Computed values

Compound  Space group  measured  Theory  Remark  Result
PaI₃Br  C2/m, No. 12  -  HSE06 hybrid DFT  -  calculated band gap 2.8 eV
La6MgAg  I4/mmm  -  r2SCAN meta-GGA  -  mean Bader basin volume (La) 35.2 Å³; mean Bader basin volume (Mg) 27.3 Å³; mean Bader basin volume (Ag) 35.2 Å³
La2CuZnO6  R-3  -  r2SCAN meta-GGA  -  colour CIELAB (L*) 65; colour CIELAB (a*) -2; colour CIELAB (b*) 21; colour CIELAB (C*) 21
Sr₂InGaTe₅  Cmc2₁, No. 36  -  r2SCAN+rVV10  -  calculated least direct gap 0.88 eV; calculated band gap with spin-orbit coupling 0.57 eV
Sr2InRhO6  Fm-3m  -  r2SCAN meta-GGA  -  reflectance (450 nm) 15 %; reflectance (550 nm) 13 %; reflectance (633 nm) 15 %; reflectance (650 nm) 16 %
Ba3Ca2  R3c  -  r2SCAN meta-GGA  -  nearest neighbours (Ca–Ca) 3.55 Å; nearest neighbours (Ba–Ca) 4.02 Å
PdSn₂  I4₁/acd, No. 142  Debye temperature 172.2 K (tetragonal, calorimetric, low-temperature heat capacity)  r2SCAN meta-GGA  metallic, and in good metals electrons carry most of the heat  bulk over shear modulus 3.03; longitudinal sound speed 3.90 km/s; transverse sound speed 1.87 km/s; mean sound speed 2.10 km/s; Debye temperature 224 K; minimum lattice thermal conductivity 0.54 W/(m K)
NbS₂I₂  P1̄, No. 2  -  HSE06 hybrid DFT  -  calculated least direct gap 2.26 eV; calculated band gap with spin-orbit coupling 2.16 eV; calculated least direct gap with spin-orbit coupling 2.22 eV
MnCm₆Si₂S₁₄  P3, No. 143  -  r2SCAN meta-GGA  -  formation energy -1.8 eV per atom
LuTiO₃ perovskite  -  -  r2SCAN+U  -  electron mass (along c) 2.0 m_e; electron mass (along a) 2.9 m_e; electron mass (along b) 7.0 m_e
SrGe2O3S2  P21/c  -  r2SCAN shifted to the HSE06 gap  -  onset of direct absorption at 1 per μm 3.99 eV; calculated onset above band gap 0.15 eV; onset of direct absorption at 10 per μm 4.93 eV; direct absorption at 589 nm 0.00 per μm; efficiency of an ideal solar cell 0.5 μm thick by direct absorption 0.1 %
K₃La(PO₄)₂  P2₁/m, No. 11  -  r2SCAN meta-GGA  -  hole mass (along a) 8.7 m_e; hole mass (along b) 11 m_e; hole mass (normal to the ab plane) 26 m_e
CeSnOS2  P4/nmm  -  r2SCAN meta-GGA  -  site moments (Ce) 0.59 μB
FeV₂O₆  C2/m, No. 12  -  HSE06 hybrid DFT  -  calculated band gap 2.0 eV
Cs₂YPaSe₄  P2/m, No. 10  -  r2SCAN+rVV10  -  field gradient Vzz (Y) 1.10 ×10²¹ V/m²; field gradient's asymmetry (Y) 0.25
YCo4Si  P-6m2  -  r2SCAN meta-GGA  -  electrons per atom (filled shells, Y 4d) 2.3; band centre from the Fermi level (filled shells, Y 4d) -2.86 eV; electrons per atom (filled shells, Co 3d) 7.8; band centre from the Fermi level (filled shells, Co 3d) -2.68 eV; electrons per atom (filled shells, Si 3p) 3.2; band centre from the Fermi level (filled shells, Si 3p) -4.10 eV
Mg₂In₃Ga₄  P1̄, No. 2  -  r2SCAN meta-GGA  -  density 5.75 g/cm³
AlP₃O₉  Cc, No. 9  -  r2SCAN meta-GGA  -  hole mass (at 16° from the normal to the bc plane) 2.4 m_e; hole mass (along b) 5.0 m_e; hole mass (at 16° from c) 20 m_e
NiAuAs₂  P3̄m1, No. 164  -  r2SCAN meta-GGA  -  colour CIELAB (L*) 83; colour CIELAB (a*) 1; colour CIELAB (b*) 3; colour CIELAB (C*) 3
Sr₂Au₄Ga₃Sn  P4̄m2, No. 115  -  r2SCAN meta-GGA  -  states at the Fermi level 0.39 per eV per atom
Sr₂LaPt₉  R3̄m, No. 166  -  r2SCAN meta-GGA  -  shear modulus 62.9 GPa; Young's modulus 167 GPa; Poisson ratio 0.32; density 14.9 g/cm³; hydrostatic bulk modulus 158 GPa; universal anisotropy index 0.17
Sb₃AsSe₆  P2₁/m, No. 11  -  r2SCAN+rVV10  elastically unstable  elastic constant (C11) 38.0 GPa; elastic constant (C12) 17.3 GPa; elastic constant (C13) 17.7 GPa; elastic constant (C22) 77.8 GPa; elastic constant (C23) 14.1 GPa; elastic constant (C33) 27.8 GPa
CaAgSn2  Cmcm  -  r2SCAN meta-GGA  -  resistivity times mean free path along worst axis 25.5 ×10⁻¹⁶ Ω m²
Ba₃Sr₃Ca  P6₃/m, No. 176  -  r2SCAN meta-GGA  -  nearest neighbours (Ba–Ca) 4.25 Å; nearest neighbours (Sr–Sr) 4.26 Å